Calculated properties

compound  space group  system  functional  remark  result  expt.
CdZn3Se3Te  R3m  -  hybrid DFT (HSE06)  -  calculated minimum vertical band gap 1.428 eV; hole conductivity effective mass (directional harmonic mean) 0.292 m_e  -
BaHfNa$_{2}$SSe$_{3}$  #8  -  DD-RSH-CAM  -  calculated minimum vertical band gap 3.732 eV  -
IO$_{6}$Sr$_{2}$Tl  #146  -  hybrid DFT (HSE06)  -  calculated minimum vertical band gap 3.793 eV; hole conductivity effective mass (directional harmonic mean) 2.356 m_e  -
F$_{8}$MgSrZn$_{2}$  #65  +0.8% biaxial strain parallel to (001)  hybrid DFT (HSE06)  -  calculated minimum vertical band gap 7.323 eV  -
MgCd2ZnSe4  R3m  -  hybrid DFT (HSE06)  -  calculated minimum vertical band gap 1.835 eV  -
Sb2Se2Te  R-3m  +4.5% shear strain between [11-20] and [0001]  HSE06+D3  -  calculated minimum vertical band gap 0.829 eV; strain energy E$_{s}$ 2.138 meV/atom; shearing stress 0.568 GPa  -
GaHTe  #2  -  DFT (LDA)  -  calculated minimum vertical band gap 1.327 eV  -
tetragonal KNbO$_{3}$  -  +2% [001] uniaxial strain  DD-r2SCANH  -  calculated minimum vertical band gap 4.574 eV  -
Ag$_{2}$HgSSnTe$_{3}$  #8  -  hybrid DFT (HSE06)  -  calculated minimum vertical band gap 0.475 eV  -
Al$_{2}$InP$_{2}$Sb  #156  -  hybrid DFT (HSE06)  doubtful  calculated minimum vertical band gap 0.335 eV  -
Fe$_{2}$S$_{4}$Sr  #87  -  HSE03  -  calculated minimum vertical band gap 2.560 eV; Hill-averaged shear modulus G$_{H}$ 12.96 GPa; Hill-averaged Young's modulus 31.65 GPa; maximum spin magnetic moment on a single atom 3.706 μ_B; polycrystalline Poisson's ratio ν (Hill average) 0.222; longitudinal sound velocity v$_{l}$ (polycrystalline) 3.332 km/s  -
AsBiLu$_{2}$O$_{8}$  #5  (001) biaxial strain, ε$_{∥}$ = +2.4%, ε$_{⊥}$ = 0  HSE12  -  calculated minimum vertical band gap 3.357 eV  -
Ag$_{2}$CuNbTe$_{4}$  #111  -  DFT (PBEsol)  -  calculated minimum vertical band gap 1.381 eV  -
AsB$_{2}$Sb  #160  -  GW (G0W0@HSE06)  -  calculated minimum vertical band gap 2.368 eV  -
BC$_{4}$LiP$_{4}$  #215  -  hybrid DFT (HSE06)  -  calculated minimum vertical band gap 4.182 eV; hole conductivity effective mass (directional harmonic mean) 2.889 m_e  -
GaAl2N3  P3m1  -3% uniaxial strain along [0001]  hybrid DFT (HSE06)  -  calculated minimum vertical band gap 4.578 eV  GaAl2N3 (alloy, P63mc): band gap 4.87 eV (film, optical transmittance and reflectance)
Hg2AgInSe4  I-42m  -  hybrid DFT (HSE06)  -  calculated minimum vertical band gap 0.339 eV  -
CHf$_{2}$N$_{4}$  #164  -  HISS  -  calculated minimum vertical band gap 4.443 eV  -
4H-GaSe  -  uniaxial ε_[11$\bar{2}$0] = +2%, ε$_{⊥}$ = 0  DFT (LDA)  -  calculated minimum vertical band gap 0.540 eV  GaSe (P63mc): band gap 3.0 eV (film, 2 layers, 77 K, scanning tunnelling spectroscopy)
AlGa$_{3}$P$_{2}$Sb$_{2}$  #160  -  hybrid DFT (HSE06)  -  calculated minimum vertical band gap 0.286 eV  -
HgTe$_{2}$Zn  #115  -3% biaxial strain parallel to (001)  DFT (r2SCAN)  -  calculated minimum vertical band gap 0.447 eV  -
AcBiRb$_{2}$S$_{4}$  #10  at a pressure of 6 GPa  hybrid DFT (HSE06)  -  calculated minimum vertical band gap 2.966 eV  -
CdMgSe$_{2}$  #115  -3.6% biaxial strain parallel to (001)  HSEsol  -  calculated minimum vertical band gap 2.298 eV  -
FrO$_{4}$Rb$_{2}$Ta  #121  +2% biaxial strain parallel to (001)  DD-PBE0  -  calculated minimum vertical band gap 6.562 eV  -
MgCd2S3  P-3m1  -  r2SCAN+D3(BJ)-ATM  -  calculated minimum vertical band gap 2.027 eV  -
Ag$_{2}$Te$_{4}$W  #121  -  rev-vdW-DF2  -  calculated minimum vertical band gap 0.740 eV  -
LiScC  F-43m  +2% uniaxial strain along [111], other dimensions held  DFT (LDA)  -  calculated minimum vertical band gap 0.897 eV  -
HgMg$_{2}$Se$_{8}$Zn$_{5}$  #156  +3% [11$\bar{2}$0] uniaxial strain  hybrid DFT (HSE06)  -  calculated minimum vertical band gap 1.437 eV; strain energy E$_{s}$ 4.225 meV/atom; uniaxial stress σ (positive in tension) 1.807 GPa  -
HfSSe  #156  -1.6% biaxial strain parallel to (0001)  rVV10  doubtful: the gap is so narrow that the bands may be crossed or inverted  calculated minimum vertical band gap 0.891 eV  -
alpha-Bi$_{2}$O$_{3}$  -  -  GW (G0W0@PBEsol)  -  calculated minimum vertical band gap 3.369 eV  Bi2O3 (β, tetragonal, P-421c): band gap 2.58 eV
HfS$_{4}$Zr  #164  +0.75% biaxial strain parallel to (0001)  B3PW91  -  calculated minimum vertical band gap 2.699 eV  -
w-BN  P63mc  +2.25% shear strain between [11-20] and [1-100]  PBEsol+D3(BJ)  -  calculated minimum vertical band gap 8.062 eV  BN (hexagonal (layered), P63/mmc): smallest direct gap 6.42 eV (film, 300 K, photocurrent excitation spectroscopy)